DFT (r2SCAN) predicts that B2 CuPd (#221) has an electrical resistivity at 300 K of 4 μΩ cm. In experiments on it, the resistivity is 5.48 μΩ cm (polycrystal, 295 K, resistometry).